Simulation summary

r²SCAN+D3(BJ) gives a (11-20) slab of strontium rhodium fluoride SrRhF6 [#166] (film 3.6 angstroms in thickness) a largest spin moment on one atom of 0.647 μB. SOGGA predicts that a neutral Cu-on-Se antisite in Sr2Cu2SSeF2 [P4mm] (32-atom cell) has a largest spin moment on one atom of 0.071 μB. HSEsol predicts that a (001) slab of alpha-PbCl2-type MnF2 (film 13.7 angstroms in thickness) (remark: not the ground state) has a largest spin moment on one atom of 4.417 μB. LDA+U predicts that LiCaUF8 [I-4] has a largest spin moment on one atom of 1.031 μB. DFT (PBEsol) gives a tantalum-on-magnesium substitution in karrooite (MgTi2O5) (1 out of 6) a largest spin moment on one atom of 0.242 μB. r²SCAN+rVV10 gives a (100) slab of Co-Pt-Ni-Al compound Co2PtNi3Al6 [#10] (film 6.1 angstroms in thickness) a largest spin moment on one atom of 1.248 μB. DFT-LDA gives CuSeO4 [#15] a largest spin moment on one atom of 0.582 μB. When CuSeO4 (Pnma) is measured, the ordered moment is 0.9 μB (for Cu, give or take 0.1, at 7.2 K, by neutron diffraction, on a powder). DFT (PBEsol) gives the (001) surface of NaRuPb2O6 [P21/c] (4.0 Å film) a largest spin moment on one atom of 0.433 μB. r²SCAN+SOC gives the (111) surface of Rb2ReI6 [Fm-3m] (6.5 Å film) (remark: not the ground state) a largest spin moment on one atom of 2.445 μB and a largest orbital moment on one atom, in size of 0.093 μB. TASK gives LiNd2O3H [#71] a largest spin moment on one atom of 2.876 μB. r2SCAN meta-GGA predicts that the cerium gallium oxide CeGaO3 [#167] has a largest spin moment on one atom of 0.972 μB and a median energy of the optical transitions of 8.815 eV. HISS predicts that Ru substituting for Ge in post-perovskite MgGeO3 [Cmcm] (1 in 6) (remark: doubtful: differences from other cells or methods may come from unequal k-meshes, smearings or other settings) has a largest spin moment on one atom of 1.377 μB. r2SCAN meta-GGA predicts that the cesium indium chromium bromide Cs2InCrBr6 [#225] (remark: not the ground state) has a largest spin moment on one atom of 3.040 μB. r²SCAN+rVV10 gives MnB2TiO6 [#148] a largest spin moment on one atom of 4.446 μB. r²SCAN+D3(BJ)-ATM gives the scandium copper oxide Sc5Cu5O13 [#1] a largest spin moment on one atom of 0.595 μB. r2SCAN meta-GGA gives a neutral Fr vacancy in Fr2AgInCl6 [Fm-3m] (40-atom cell) a largest spin moment on one atom of 0.106 μB. HSEsol gives an iridium-on-tungsten substitution in wolframite-type MgWO4 [#13] (1 out of 8) (remark: doubtful: differences from other cells or methods may come from unequal k-meshes, smearings or other settings) a largest spin moment on one atom of 1.227 μB. r²SCAN+D3(BJ)-ATM predicts that the calcium vanadium oxide Ca2VO3 [#71] has a largest spin moment on one atom of 2.324 μB. N12 gives a (0001) slab of NiGeO3 [#148] (film 9.1 angstroms in thickness) a largest spin moment on one atom of 1.514 μB. r2SCAN meta-GGA gives a (11-20) slab of Nd2O2S [#164] (film 3.9 angstroms in thickness) a largest spin moment on one atom of 2.842 μB. r2SCAN meta-GGA predicts that a molybdenum-on-copper substitution in copper oxide Cu2O [#224] (1 out of 32) (remark: doubtful) has a largest spin moment on one atom of 2.358 μB. HLE16 predicts that Cu2Ge3O8 [C2/m] (remark: not the ground state) has a largest spin moment on one atom of 0.492 μB. r²SCAN+rVV10 gives the scandium indium chromium sulfide ScIn2CrS6 [#146] a largest spin moment on one atom of 2.844 μB. HSE03 predicts that a (11-20) slab of chromium titanium hafnium nitride CrTiHfN3 [#156] (film 7.7 angstroms in thickness) (remark: not the ground state) has a largest spin moment on one atom of 2.856 μB.